cubic CdZn [Fd3̄m, #227]; PBEsol; density of states within about 0.2 eV of the Fermi energy 0.359 states/eV per atom; Fermi-surface average of v_F 15.06 10⁵ m/s
tetragonal CsBaClBr₂ [P4/mmm, #123]; MACE-MPA-0+D3(BJ) (machine-learned potential); lowest q = 0 optical phonon frequency ν_opt (minus sign if imaginary) -37.34 cm⁻¹
tetragonal HfSnSiGeO₈ [I4̄m2, #119]; PBEsol; mass density 6.529 g/cm³; average distance from each atom to its closest neighbor 1.760 Å; a 6.612 Å; c-axis length 6.118 Å; average distance from the Sn site to its 8 nearest neighbors 2.195 Å
monoclinic Sc₃Ga₂AlN₆ [Cm, #8]; PBE; shortest Sc–neighbor distance in the first coordination shell 2.053 Å; maximum first-shell bond length around scandium 2.126 Å
monoclinic Ni₈Ge₃Si₅ [Pm, #6], -2.25% biaxial strain parallel to (001), zero out-of-plane strain; PBEsol; density of states within about 0.4 eV of the Fermi energy 0.276 states/eV per atom; E_strain 17.44 meV atom⁻¹; mean in-plane stress (negative in compression) -10.63 GPa
calcite-type SrCO3 [R-3c], +3% uniaxial strain along [1-100]; PBEsol (remark: doubtful); directional harmonic mean hole mass ⟨1/m_h*⟩⁻¹ 2.445 m₀
Zn6SeTe5 [P3m1], -1% uniaxial strain along [1-100]; PBEsol; mean lateral strain ε_lat 0.285 %
trigonal GeSi₉C₂ [P3m1, #156], biaxial ε_∥ = +0.75%, (0001) plane; GFN1-xTB (tight binding); density of states within about 0.4 eV of the Fermi energy 0.068 states/eV per atom; E_strain 1.111 meV atom⁻¹; mean in-plane stress (negative in compression) 1.322 GPa
orthorhombic GaAl₃N₄ [Pmm2, #25]; WC; computed minimum direct band gap 2.495 eV [measured: Al0.75Ga0.25N (alloy, wurtzite, P63mc): band gap = 5.25 eV (film, 300 K, deep-UV photoluminescence)]
NbSi3C2Ge2 [Cm]; LAK; density of states within about 0.2 eV of the Fermi energy 0.160 states/eV per atom
bcc Co; revPBE; net magnetization 1.80 Bohr magnetons per atom [measured: saturation moment per atom = 1.41 μB (bcc)]
rhombohedral HgBiO₂ [R3̄m, #166]; MACE-MPA-0 (machine-learned potential) (remark: doubtful: it includes the strain energy of another functional's geometry); E_f -0.77 eV atom⁻¹
rhombohedral CuSbTe₂ [R3m, #160]; LDA; V/N 30.4 Å³/atom
AgCu [P3m1], -0.75% biaxial strain in the (11-20) plane; PET-OMAD-S (machine-learned potential); V/N 14.1 Å³/atom
Li2TaNbO6 [R3], +2.4% biaxial strain in the (0001) plane; PBE; a 5.311 Å; c-axis length 13.77 Å; mass density 5.682 g/cm³; average distance from each atom to its closest neighbor 1.958 Å; shortest O–neighbor distance in the first coordination shell 1.904 Å; maximum first-shell bond length around oxygen 2.315 Å
Hf3TiS8, sheet; MACE-MPA-0+D3(BJ) (machine-learned potential) (remark: without LO-TO splitting); ω_max(Γ) 348 cm⁻¹
orthorhombic SnGeS₂ [Pmc2₁, #26]; rev-vdW-DF2; directional harmonic mean hole mass ⟨1/m_h*⟩⁻¹ 0.777 m₀
MoMn3O8 [P2/m], -2% biaxial strain in the (001) plane; PBE; maximum first-shell bond length around manganese 1.957 Å; strain along the (001) plane normal 2.256 %
trigonal Ga₃PSb₂ [P3m1, #156], in the unit cell of Ga₃AsSb₂; LDA; density of states within about 0.2 eV of the Fermi energy 0.049 states/eV per atom
tetragonal GeSi₄C₅ [I4̄m2, #119]; LDA (remark: doubtful); conduction-band effective mass 0.29 m₀
YSc2GaN4 [I4/mmm]; SevenNet-l3i5 (machine-learned potential) (remark: without LO-TO splitting); ω_max(Γ) 510 cm⁻¹
BAs, sheet; HSE06@PBE; computed band-gap energy 1.18 eV
hexagonal Sc₆FeSb₂ [P6̄2m, #189], biaxial ε_∥ = -3%, (0001) plane; PBEsol; computed band-gap energy 0.00 eV
cubic BaZrO₃, relaxed from P4mm; rigid-ion Morse (force field); bulk modulus B 180 GPa